Computed values

DFT (PBEsol) predicts that Mg3Pd6Ag2Au in C2/m (+0.8% biaxial strain in the (001) plane) has a D(E) averaged from about 0.4 eV below to about 0.4 eV above E_F of 0.422 states/eV per atom, a ΔE vs. the undeformed cell of 1.542 meV atom⁻¹ and an average in-plane stress (tensile positive) of 2.005 GPa.
PET-OMat-S (machine-learned potential) gives monoclinic IrRh2V3 in #12 an atomic volume of 14 Å³ per atom.
r2SCAN meta-GGA gives hexagonal STi2 in #194 a lowest optical-branch frequency at the BZ center (negative for an imaginary mode) of 117.1 1/cm.
DFT (PBEsol) predicts that VP in I41md has a lowest optical-branch frequency at the BZ center (negative for an imaginary mode) of 233.2 1/cm.
DFT (PBEsol) gives silicon-III (-1% equibiaxial strain in (111)) an atomic volume of 18 Å³ per atom. In the lab, unstrained Si (Ia-3) shows a volume of 18.26 Å³/atom (diffraction).
r2SCAN meta-GGA predicts that orthorhombic CoHf2IrSi4Zr2 in #21 has a ρ of 8.861 g/cm^3, an average distance from each atom to its closest neighbor of 2.517 Å, a length of lattice vector a of 5.532 Å, a cell length b of 11.08 Å, a c-axis length of 5.519 Å and a mean distance d_avg of the 8 nearest atoms from the Hf site of 2.656 Å.
TM gives cubic AuGaMgY in #216 (+2% strain along the [110] axis, no transverse cell relaxation) (remark: doubtful: the cell may not be fully relaxed) a ΔE vs. the undeformed cell of 3.711 meV atom⁻¹ and a σ_uniaxial (tensile > 0) of 2.930 GPa.
DFT (PBEsol) predicts that Zn5S2Se3 in Imm2 (+1.2% uniaxial strain along [010]) has an atomic volume of 21 Å³ per atom.
AFQMC gives monoclinic tellurium dioxide in #15 a crystal binding energy relative to isolated atoms of 3.614 eV atom⁻¹. In experiments on TeO2 (P41212), the cohesive energy is 3.57 eV per atom (heats of formation).
DFT (PBEsol) gives CuAlTe2 in R3m (+3% uniaxial strain along [1-100]) an atomic volume of 27 Å³ per atom.
r2SCAN meta-GGA predicts that orthorhombic HfNZr in #65 has a length of lattice vector a of 7.526 Å, a cell length b of 7.667 Å, a c-axis length of 3.275 Å, a ρ of 9.970 g/cm^3 and an average distance from each atom to its closest neighbor of 2.243 Å.
r2SCAN meta-GGA predicts that tetragonal germanium carbide in #136 has a calculated minimum direct band gap of 2.630 eV.